Computed values

InGa2B2As5 (R3m) / HSE06 (remark: doubtful: the gap is so narrow that the bands may be inverted) / hole effective mass (harmonic mean over directions): 0.143 m₀
L12 PtPd3, (001) biaxial strain, ε = -3% / optB86b-vdW / atomic volume: 14.7 Å^3/atom
Ba4SrTe5 (R-3m), +3.6% uniaxial strain along [0001] / SevenNet-0 (machine-learned potential) / lowest Γ-point phonon frequency excluding acoustic modes (imaginary reported as negative): 26.31 cm^-1
W5TiN6 (P3m1) / PET-OMat-S (machine-learned potential) (remark: without LO-TO splitting) / top zone-centre optical mode: 694 cm^-1
RuSi (Pnma) / r2SCAN / atomic volume: 13.5 Å^3/atom
Br2ICl (C2/m), (001) biaxial strain, ε = +1.5% / HSE06+D3 / longest Br–X distance (X = first-shell neighbor): 2.711 angstrom / ε⊥ (normal to the (001) plane): -1.387 %
BaRuAs (P4/nmm), under biaxial strain of +2% in the (001) plane, other dimensions fixed / PET-OMat-S (machine-learned potential) / total energy per atom referenced to zero strain: 8.818 meV atom⁻¹ / mean in-plane stress (negative in compression): 2.401 GPa
SrAlGaB2O7 (R3), (0001) biaxial strain, ε = +3% / r2SCAN0 / atomic volume: 14.6 Å^3/atom
TiSi3C4 (P3m1), at 2.5 gigapascals / GLLB-SC / calculated energy band gap: 1.74 eV
SiGe7 (P-4m2) / PBEsol / lowest Γ-point phonon frequency excluding acoustic modes (imaginary reported as negative): 66.69 cm^-1
Ga2AlNSb2 (P3m1) / LDA / formation energy per atom: 0.09 eV per atom
CuGa5Te8 (P-42m) / PBEsol (remark: without LO-TO splitting) / top zone-centre optical mode: 232 cm^-1
Li2TlGaS4 (I-4), fixed Li2TlGaSe4 cell / r2SCAN / lowest Γ-point phonon frequency excluding acoustic modes (imaginary reported as negative): 81.98 cm^-1 / average high-frequency dielectric constant: 5.192 / n_avg (long-wavelength limit, mean over directions): 2.279
BaRhInSn (R3m) / SCAN (remark: doubtful: it includes the strain energy of another functional's geometry) / formation energy per atom: -0.57 eV per atom
In2GaAsSb2 (P3m1) / PBEsol / atomic volume: 30.4 Å^3/atom
Pb3Zn2S2Se3 (R3m) / PBEsol (remark: doubtful: this method may have relaxed the cell to another structure than the given one; without LO-TO splitting) / top zone-centre optical mode: 236 cm^-1
NiWO4 (P2/c), (001) biaxial strain, ε = -1% / HSE06 (remark: not the ground state) / lowest Γ-point phonon frequency excluding acoustic modes (imaginary reported as negative): 96.92 cm^-1
GeTe2 (Fdd2), (001) biaxial strain, ε = +3% / PBEsol / total energy per atom referenced to zero strain: 6.262 meV atom⁻¹ / mean in-plane stress (negative in compression): 0.901 GPa
BiSBr (P21/m), -1.6% biaxial strain in the (100) plane / MACE-MPA-0+D3(BJ) (machine-learned potential) / atomic volume: 29.9 Å^3/atom [lab value: unstrained BiSBr (Pnma): volume 26.00 Å³/atom (diffraction)]
HRhTe2 (Pmn21) / PBEsol (remark: doubtful: it includes the strain energy of another functional's geometry) / formation energy per atom: -0.07 eV per atom
ZrWCoSi2 (I-4m2), +3% biaxial strain in the (110) plane, other dimensions held / HSE06 / net magnetization: 0.58 Bohr magnetons per atom
PdCu3 (R-3m) / LDA / average DOS within approximately ±0.4 eV of the Fermi level: 0.374 states/eV per atom
LiTaOsGe (F-43m), fixed LiTaOsSi cell / HSE06 / calculated smallest direct gap: 2.316 eV
RuCuBi2O6 (R3) / r2SCAN (remark: not the ground state; doubtful: this method may have relaxed the cell to another structure than the given one) / atomic volume: 12.6 Å^3/atom
Pt3AuAl8 (Pm-3m) / PBEsol (remark: doubtful) / ΔE_mix vs. Fm-3m AuAl2 and Fm-3m PtAl2: -2.620 meV atom⁻¹
Li2BaS2 (I4/mmm) / BEEF-vdW / atomic volume: 20.5 Å^3/atom
KCdPO4 (I-4) / r2SCAN / formation energy per atom: -2.16 eV per atom
In2Al4AsP3Sb2 (C2) / TPSS (remark: doubtful: it includes the strain energy of another functional's geometry) / ΔE_mix vs. Imm2 InAl2P2Sb and Imm2 InAl2As2Sb: -0.469 meV atom⁻¹
LaRuGeSi2 (Fmm2) / rev-vdW-DF2 / average DOS within approximately ±0.4 eV of the Fermi level: 0.387 states/eV per atom
PdTa2S4Se2 (C2/m) / r2SCAN+D3(BJ) / formation energy per atom: -0.98 eV per atom
Ag2HgSiS4 (I-42m) / r2SCAN+D3(BJ)-ATM+SOC / formation energy per atom: -0.47 eV per atom
CaZnVO4 (Imma) / r2SCAN / formation energy per atom: -2.45 eV per atom